First-principles data

Within PET-OMat-S (machine-learned potential), face-centered cubic Au is found to have a shear modulus (Hill average) of 2.76 GPa, a Young's modulus (Hill average) of 8.22 GPa, an elastic constant C11 of 132.7 GPa, an elastic constant C12 of 130.8 GPa, an elastic constant C44 of 5.35 GPa and a Poisson's ratio (Hill average) of 0.490. When it is measured, the shear modulus is 28 GPa (fcc, 293 K), the Young's modulus is 80 GPa (fcc, 293 K), the C11 is 191 GPa (cubic, single crystal, 298 K, adiabatic), the C12 is 157 GPa (fcc, single crystal, 298 K), the C44 is 41.5 GPa (fcc, single crystal, 298 K, adiabatic) and the Poisson's ratio is 0.42 (fcc).
Within optB88-vdW, zinc blende SiC is found to have a shear modulus (Hill average) of 195.6 GPa, a Young's modulus (Hill average) of 448.5 GPa, an elastic constant C11 of 392.9 GPa, an elastic constant C12 of 120.8 GPa, an elastic constant C44 of 249.5 GPa and a Poisson's ratio (Hill average) of 0.147. Experimentally, it has a shear modulus of 168 GPa (β, single crystal, unrelaxed, resolved on {111}<110> slip system, from measured elastic constants), a Young's modulus of 440 GPa (polycrystal, CVD, over 99.99% dense), a C11 of 390 GPa (cubic), a C12 of 132 GPa (give or take 10), a C44 of 256 GPa (β, single crystal, 298 K) and a Poisson's ratio of 0.16 (beta, ceramic, sintered, about 93% dense).
Within DFT (PBE), SrPbTi2O6 in Fm-3m is found to have a shear modulus (Hill average) of 98.77 GPa, a Young's modulus (Hill average) of 248.5 GPa, a highest zone-centre vibration of the computed cell of 781.2 cm⁻¹, a Poisson's ratio (Hill average) of 0.258, a longitudinal speed of sound in a polycrystal of 6.809 km/s and a transverse speed of sound in a polycrystal of 3.890 km/s.
barium zirconium lead oxide (Ba2ZrPbO6) in I4/m, no. 87 was studied in SevenNet-l3i5+D3(BJ) (machine-learned potential), where its shear modulus (Hill average) equals 47.16 GPa, its Young's modulus (Hill average) equals 126.8 GPa, its highest zone-centre vibration of the computed cell equals 722.0 cm⁻¹, its energy of mixing from BaPbO3 and BaZrO3 in the I4/mcm structure equals -10.97 meV/atom, its Poisson's ratio (Hill average) equals 0.344 and its longitudinal speed of sound in a polycrystal equals 5.270 km/s.
Within PET-OMat-S (machine-learned potential), niobium titanium carbide (Nb2TiC3) in Immm, no. 71 is found to have a shear modulus (Hill average) of 167.8 GPa and a Young's modulus (Hill average) of 419.1 GPa.
ferroelectric LiNbO3 in R3c, no. 161 was studied in DFT (PBEsol), where its shear modulus (Hill average) equals 65.14 GPa, its Young's modulus (Hill average) equals 164.1 GPa, its elastic constant C11 equals 198.8 GPa, its elastic constant C12 equals 60.45 GPa, its elastic constant C13 equals 69.00 GPa and its elastic constant C33 equals 233.6 GPa. When LiNbO3 (R3c) is measured, the shear modulus is 68 GPa, the Young's modulus is 170 GPa, the C11 is 203 GPa (single crystal, constant field), the C12 is 53 GPa (trigonal, single crystal, 298 K), the C13 is 75 GPa (single crystal) and the C33 is 245 GPa (single crystal, constant field).
Na4SeSO8 in F222 was studied in MACE-MPA-0 (machine-learned potential), where its shear modulus (Hill average) equals 20.18 GPa, its Young's modulus (Hill average) equals 51.52 GPa, its highest zone-centre vibration of the computed cell equals 1017 cm⁻¹, its energy of mixing from Na2SO4 and Na2SeO4 in the Fddd structure equals 6.321 meV/atom, its Poisson's ratio (Hill average) equals 0.276 and its longitudinal speed of sound in a polycrystal equals 4.832 km/s.
Within CHGNet 0.3.0 (machine-learned potential), rock salt HfC is found to have a shear modulus (Hill average) of 89.52 GPa, a Young's modulus (Hill average) of 238.6 GPa, an elastic constant C11 of 373.4 GPa, an elastic constant C12 of 169.8 GPa, an elastic constant C44 of 82.16 GPa and a Poisson's ratio (Hill average) of 0.333. As measured, it has a shear modulus of 193 GPa (300 K), a Young's modulus of 428 GPa (nanoindentation), a C11 of 500 GPa, a C12 of 114 GPa (B1 NaCl, 298 K), a C44 of 180 GPa and a Poisson's ratio of 0.166 (polycrystal, 95% dense, 298 K).
Within PET-OMat-S (machine-learned potential), manganese ruthenium germanide (Mn2RuGe) in Ama2, no. 40 is found to have a shear modulus (Hill average) of 95.25 GPa and a Young's modulus (Hill average) of 243.2 GPa.
Within MACE-MPA-0 (machine-learned potential), Pd6Si2Ge in P-6, no. 174 is found to have a shear modulus (Hill average) of 49.01 GPa, a Young's modulus (Hill average) of 133.5 GPa, a highest zone-centre vibration of the computed cell of 347.2 cm⁻¹, an energy of mixing from Pd2Si and Pd2Ge in the P31m structure of -14.12 meV/atom, a Poisson's ratio (Hill average) of 0.362 and a longitudinal speed of sound in a polycrystal of 4.863 km/s.
copper zinc sulfide (CuZnS2) in P-4m2, no. 115 was studied in PET-OMAD-S (machine-learned potential), where its shear modulus (Hill average) equals 18.05 GPa, its Young's modulus (Hill average) equals 50.42 GPa, its elastic constant C11 equals 110.4 GPa, its elastic constant C12 equals 55.92 GPa, its elastic constant C13 equals 76.11 GPa and its elastic constant C33 equals 94.65 GPa.
ordered In0.5Ga0.5Se in P2/m, no. 10 was studied in SevenNet-l3i5 (machine-learned potential), where its shear modulus (Hill average) equals 20.11 GPa, its Young's modulus (Hill average) equals 52.16 GPa, its highest zone-centre vibration of the computed cell equals 143.5 cm⁻¹, its Poisson's ratio (Hill average) equals 0.297, its longitudinal speed of sound in a polycrystal equals 3.461 km/s and its transverse speed of sound in a polycrystal equals 1.860 km/s.
Within MACE-MPA-0 (machine-learned potential), NiAsP in Pca21, no. 29 is found to have a shear modulus (Hill average) of 55.03 GPa and a Young's modulus (Hill average) of 145.0 GPa.
Within DFT (PBEsol), rock salt SnTe in Fm-3m, no. 225 (remark: doubtful) is found to have a shear modulus (Hill average) of 31.57 GPa, a Young's modulus (Hill average) of 77.58 GPa, an elastic constant C11 of 139.8 GPa, an elastic constant C12 of 1.56 GPa, an elastic constant C44 of 17.52 GPa and a Poisson's ratio (Hill average) of 0.229. In experiments on it, the shear modulus is 20.8 GPa (isotropic average of measured elastic constants), the Young's modulus is 51.2 GPa (ultrasonic pulse echo), the C11 is 109.3 GPa (298 K), the C12 is 7.5 GPa (298 K), the C44 is 9.7 GPa (single crystal) and the Poisson's ratio is 0.267 (isotropic average of measured elastic constants).
Within PET-OMat-S (machine-learned potential), RuNiGeSi in P21, no. 4 is found to have a shear modulus (Hill average) of 73.75 GPa, a Young's modulus (Hill average) of 194.2 GPa, a Poisson's ratio (Hill average) of 0.317, a longitudinal speed of sound in a polycrystal of 5.748 km/s, a transverse speed of sound in a polycrystal of 2.977 km/s and an elastic Debye temperature of 422.0 K.
Within DFT-LDA, Ca4TeSe3 in Pm-3m is found to have a shear modulus (Hill average) of 35.66 GPa, a Young's modulus (Hill average) of 87.31 GPa, an energy of mixing from CaTe and CaSe in the Fm-3m structure of 38.02 meV/atom, a Poisson's ratio (Hill average) of 0.224, a longitudinal speed of sound in a polycrystal of 4.902 km/s and a transverse speed of sound in a polycrystal of 2.923 km/s.